Simulation summary

According to HSEsol, the trigonal Al$_2$NP(11-20) surface (P3m1, #156) (5.2 Å film) has a computed bandgap of 2.3 eV.

At the PBEsol level, hexagonal LiY$_3$S$_3$Se$_2$ (P-62m, #189) shows a computed bandgap of 2.1 eV.

According to optB88-vdW, the alpha-quartz silicon(IV) oxide(0001) surface (P3$_1$21, #152) (7.4 Å film) has a computed bandgap of 3.6 eV. When bulk SiO2 (quartz, P3121) is measured, the band gap is 9.0 eV (approximate).

At the PBEsol level, BeZn3S3Te (R3m) shows a computed bandgap of 0.4 eV.

According to PBEsol, the hexagonal Y$_2$ScAlO$_6$(11-20) surface (P-6m2, #187) (7.0 Å film) has a computed bandgap of 3.2 eV.

According to PBEsol, the orthorhombic ordered Hf$_{0.5}$Ti$_{0.5}$Si$_2$(110) surface (F222, #22) (6.4 Å film) has a computed bandgap of 0.0 eV.

At the HSE06@PBE level, the rhombohedral ordered Cd$_{0.5}$Zn$_{0.5}$Se(11-20) surface (R3m, #160) (8.3 Å film) shows a computed bandgap of 2.5 eV. Experiment gives bulk Cd0.5Zn0.5Se (alloy, F-43m) a band gap of 2.1 eV (experimental value quoted from Adachi's 2009 compilation).

At the PBEsol level, the tetragonal CrCo$_2$(001) surface (I4/mmm, #139) (10.3 Å film) (remark: doubtful) shows a computed bandgap of 0.0 eV.

At the PW91 level, the trigonal ordered Cd$_{0.5}$Hg$_{0.5}$Te(11-20) surface (P3m1, #156) (9.4 Å film) shows a computed bandgap of 1.3 eV.

According to HSE06@PBE, MgZnSe2 (R3m) has a computed bandgap of 2.6 eV.

According to PBEsol, a (100) film of zirconium(IV) oxide (ZrO$_2$) (about 9 Å thick, with Ti for the outermost Zr) has a computed bandgap of 1.7 eV.

According to HSE06, rutile titanium(IV) oxide (P4$_2$/mnm, #136) has a computed bandgap of 3.3 eV. In the lab, TiO2 (P42/mnm) shows a band gap of 3.02 eV (rutile, direct).